SrGe2 (P-3m1): calculated and measured properties

Lattice constant c. Calculations give 5.244 Å with revPBE, 5.166 Å with r²SCAN, 5.085 Å with AM05, 4.984 Å with LDA, 5.115 Å with rev-vdW-DF2, 5.161 Å with HSE06, 5.17 Å with r²SCAN-L, 5.069 Å with PBEsol, 5.175 Å with MS2, 5.124 Å with HSEsol, 5.203 Å with PBE0, 5.133 Å with optB88-vdW, 5.176 Å with PBE and 5.104 Å with optB86b-vdW. In the lab it is 5.165 Å (experimental value quoted from Evers et al.).

Volume. Calculations give 26 Å³/atom with PBE, 25.11 Å³/atom with r²SCAN+D4, 27.59 Å³/atom with BLYP, 25.07 Å³/atom with MS2, 26.98 Å³/atom with RPBE, 24.07 Å³/atom with HSE06+D3, 25.66 Å³/atom with optB88-vdW, 24.74 Å³/atom with PBEsol, 25.37 Å³/atom with r²SCAN, 23.81 Å³/atom with LDA, 25.34 Å³/atom with PBE0, 25.44 Å³/atom with HSE06, 24.61 Å³/atom with HSEsol and 24.84 Å³/atom with vdW-DF-cx. Experiment gives 25.11 Å³/atom (diffraction).

Lattice constant a. Calculations give 4.068 Å with LDA, 4.136 Å with optB86b-vdW, 4.111 Å with PBEsol, 4.197 Å with BEEF-vdW, 4.201 Å with revPBE, 4.116 Å with HSE06, 4.122 Å with r²SCAN-L, 4.171 Å with PBE, 4.307 Å with vdW-DF2, 4.11 Å with revPBE+D3, 4.108 Å with PBE0, 4.164 Å with LAK, 4.124 Å with r²SCAN and 4.112 Å with AM05. In the lab it is 4.104 Å (experimental value quoted from Evers et al.).